DFT results

Within HSE06 hybrid DFT, Hf₄O₁₁Pb₂ (P-1, no. 2) is found to have a theoretical minimum direct band gap of 2.35 eV.

Within HSE06 hybrid DFT, lithium nickel vanadate (LiNiVO₄) (P4₁22, no. 91) is found to have a theoretical minimum direct band gap of 3.99 eV.

BrNZn₂ (Pnma, no. 62) was studied in HSE06 hybrid DFT, where its theoretical minimum direct band gap equals 3.31 eV, its theoretical band-gap energy (incl. SOC) equals 3.27 eV, its theoretical density equals 5.07 g/cc and its energy above the convex hull of competing phases equals -62 meV atom⁻¹. Experimentally, BrNZn2 (Pna21) has a band gap of 3.28 eV.

Cd₂Cs₂O₃ (P2₁/m, no. 11) was studied in r2SCANh, where its theoretical minimum direct band gap equals 2.15 eV, its theoretical density equals 5.84 g/cc and its energy above the convex hull of competing phases equals 10 meV atom⁻¹.

Within HSE06 hybrid DFT, Ag₂BaS₄Si (I-42m, no. 121) is found to have a theoretical minimum direct band gap of 2.63 eV and a theoretical density of 4.55 g/cc. As measured, it has a smallest direct gap of 2.7 eV (powder, diffuse reflectance).

double perovskite tricalcium tellurate was studied in HSE06 hybrid DFT, where its theoretical minimum direct band gap equals 5.74 eV and its theoretical band-gap energy (incl. SOC) equals 5.46 eV.

Al₂As₄Li₂Si (Pnma, no. 62) was studied in HSE06 hybrid DFT, where its theoretical minimum direct band gap equals 1.98 eV.

Within HSE06+D3, Cs6As2Se7 (P21) is found to have a theoretical minimum direct band gap of 1.96 eV, a theoretical band-gap energy (incl. SOC) of 1.86 eV, a theoretical density of 4.36 g/cc and an energy above the convex hull of competing phases of 16 meV atom⁻¹.

GeMgO₆Y₂ (P2₁/c, no. 14) was studied in HSEsol, where its theoretical minimum direct band gap equals 6.96 eV, its theoretical density equals 5.78 g/cc and its energy above the convex hull of competing phases equals -11 meV atom⁻¹.

Li13Cu4MgAl15Se7S25 (P1) was studied in HSE06 hybrid DFT, where its theoretical minimum direct band gap equals 4.04 eV and its theoretical band-gap energy (incl. SOC) equals 4.03 eV.

Within HSE06 hybrid DFT, HfMgN₃Sc (Imm2, no. 44) is found to have a theoretical minimum direct band gap of 2.26 eV and a theoretical band-gap energy (incl. SOC) of 1.46 eV.

Within HSE06 hybrid DFT, SrSn3Se4 (R-3m) is found to have a theoretical minimum direct band gap of 0.46 eV and a theoretical band-gap energy (incl. SOC) of 0.40 eV.

B₆O₁₂TeZn₄ (I-43m, no. 217) was studied in HSE06 hybrid DFT, where its theoretical minimum direct band gap equals 6.04 eV and its theoretical band-gap energy (incl. SOC) equals 5.89 eV.

BaSc₂Se₄ (Pnma, no. 62) was studied in HSEsol, where its theoretical minimum direct band gap equals 1.62 eV, its theoretical band-gap energy (incl. SOC) equals 1.51 eV, its theoretical density equals 5.14 g/cc and its energy above the convex hull of competing phases equals -44 meV atom⁻¹.

MgO₃Zn₂ (P2₁/c, no. 14) was studied in HSE06 hybrid DFT, where its theoretical minimum direct band gap equals 3.43 eV. When MgO3Zn2 (alloy, P63mc) is measured, the band gap is 3.99 eV (film, optical transmission).

BeS₃Zn₂ (Cc, no. 9) was studied in HSE06 hybrid DFT, where its theoretical minimum direct band gap equals 4.33 eV.